Computed values

Cs$_2$CuCl$_4$ (cesium tetrachlorocuprate) in No. 62
functional: HSE06+D3
site-resolved spin magnetic moment of Cu: 0.67 Bohr magnetons

NaI in Fm-3m
functional: PBEsol
computed minimum direct energy gap: 3.57 eV
observed: band gap = 5.8 eV

Rb (rubidium) in No. 229
functional: rev-vdW-DF2
lattice constant a: 5.547 angstrom
observed: a = 5.62 Å (bcc, equilibrium value at absolute zero)

alpha-cesium chloride
functional: vdW-DF2
single-crystal elastic constant C33: 36.0 GPa
single-crystal elastic constant C44: 8.1 GPa
single-crystal elastic constant C66: 8.1 GPa
observed: C44 = 8.04 GPa (CsCl type, single crystal, 298 K)

V$_5$Si$_3$ (pentavanadium trisilicide) in No. 140
functional: LAK
average volume per atom: 13.3 Å^3/atom
observed: volume = 13.21 Å³/atom (diffraction)

Ca$_2$CuO$_3$ (dicalcium cuprate) in No. 71
functional: r²SCAN
lattice constant a: 3.248 angstrom
b-axis lattice constant: 3.774 angstrom
unit-cell parameter c: 12.142 angstrom
observed: a = 3.259, b = 3.779, c = 12.239 Å (diffraction, on the paper's own axes)

FeB-type lanthanum monosilicide
functional: vdW-DF3-opt2
average volume per atom: 25.2 Å^3/atom
observed: volume = 25.16 Å³/atom (diffraction)

pyrite-type manganese ditelluride in No. 205
functional: HSE06
computed energy band gap: 0.76 eV

alpha-quartz-type gallium arsenate
functional: B3LYP
bulk modulus: 34 GPa

L12 CrPt3 in Pm-3m
functional: HSE06, corrected for spin-orbit coupling
formation energy from the elements: -0.32 eV per atom

RbCaF3 in Pm-3m
functional: PBE+D3
single-crystal elastic constant C33: 108 GPa
single-crystal elastic constant C44: 20.1 GPa
single-crystal elastic constant C66: 20.1 GPa

AlNb$_2$C MAX phase
functional: r²SCANh
orientation-averaged shear modulus G: 119 GPa
aggregate Young's modulus: 294 GPa
Poisson's ratio of a randomly oriented polycrystal: 0.238
single-crystal elastic constant C11: 322 GPa
single-crystal elastic constant C12: 113 GPa
single-crystal elastic constant C13: 123 GPa
observed: shear modulus = 117 GPa, Young's modulus = 286 GPa (polycrystal, ultrasonic speeds of sound), Poisson's ratio = 0.21

gupeiite (triiron silicide)
functional: RPBE
site-resolved spin magnetic moment of Fe: 2.58 Bohr magnetons
observed: ordered moment = 2.4 μB (for Fe)

NaB$_3$O$_5$ (sodium triborate) in No. 14
functional: r²SCAN+D3
formation energy from the elements: -2.56 eV per atom
observed: formation enthalpy = -2299.1 kJ/mol (monoclinic, 298 K)

demicheleite-(Br) (bismuth sulfobromide) in No. 62, on the r2SCAN+rVV10 structure
functional: r²SCAN0
computed minimum direct energy gap: 3.71 eV
observed: BiSBr (Pnma): smallest direct gap = 1.97 eV (nanostructure, diffuse reflectance)

monazite lanthanum phosphate
functional: PBE+D3
formation energy from the elements: -3.09 eV per atom
observed: formation enthalpy = -1912.5 kJ/mol (monoclinic, 298 K)

Al$_2$Gd in No. 227
functional: PBE
average volume per atom: 20.6 Å^3/atom

K2Hg(CN)4 in Fd-3m
functional: vdW-DF-cx
bulk modulus: 16 GPa

EuO (europium monoxide) in No. 225
functional: PBE+D3
orientation-averaged shear modulus G: 67.2 GPa
aggregate Young's modulus: 166 GPa
Poisson's ratio of a randomly oriented polycrystal: 0.234
single-crystal elastic constant C11: 222 GPa
single-crystal elastic constant C12: 45.0 GPa
single-crystal elastic constant C13: 45.0 GPa
observed: C11 = 192 GPa (single crystal, 78 K, ultrasonic velocities), C12 = 42.5 GPa (78 K)

rock-salt RbI in Fm-3m
functional: r²SCAN+rVV10
cohesive energy per atom: 2.85 eV per atom
observed: cohesive energy = 123.6 kcal/mol

scheelite-type CaMoO4 in I41/a, on the r2SCAN+rVV10 structure
functional: r²SCAN
remark: of the electrons alone, at long wavelengths
RI: 1.95
birefringence magnitude: 0.00505
observed: refractive index = 2 (powellite), size of the birefringence = 0.011 (powellite, at 589 nm)

GaFeCo$_2$ in No. 225
functional: r²SCAN
average volume per atom: 11.4 Å^3/atom
observed: volume = 11.80 Å³/atom (diffraction)

α-dibismuth trimolybdenum dodecaoxide
functional: HSE06
optical dielectric constant: 4.40

inverse spinel cobalt ferrite in No. 74
functional: PBE0
average volume per atom: 10.5 Å^3/atom

stibnite antimony sulfide in No. 62, on the r2SCAN+rVV10 structure
functional: G₀W₀@r²SCAN, plus r²SCAN's shift by spin-orbit coupling
computed energy band gap: 1.85 eV
observed: band gap = 1.78 eV (direct)

antifluorite magnesium plumbide
functional: B3LYP
average volume per atom: 27.2 Å^3/atom
observed: volume = 26.62 Å³/atom (diffraction)

cubic scandia
functional: optB86b-vdW
single-crystal elastic constant C33: 274 GPa
single-crystal elastic constant C44: 87.5 GPa
single-crystal elastic constant C66: 87.5 GPa

calcite-type magnesium carbonate
functional: optB88-vdW
bulk modulus: 112 GPa
observed: bulk modulus = 111 GPa (calcite-type rhombohedral, single crystal, single-crystal XRD under pressure)

TaCl3 in C2/m
functional: LDA
site-resolved spin magnetic moment of Ta: 0.00 Bohr magnetons

alpha-VIr in Cmmm
functional: r²SCAN-L
average volume per atom: 13.8 Å^3/atom
observed: volume = 13.67 Å³/atom (diffraction)

columbite cobalt niobate
functional: r²SCAN+U
formation energy from the elements: -2.66 eV per atom

marcasite-type iron diselenide
functional: rev-vdW-DF2
sound velocity, longitudinal: 5.93 km s⁻¹
transverse sound velocity: 3.64 km s⁻¹
Debye temperature: 468 K
observed: Debye temperature = 366 K (calorimetric, low-temperature limit)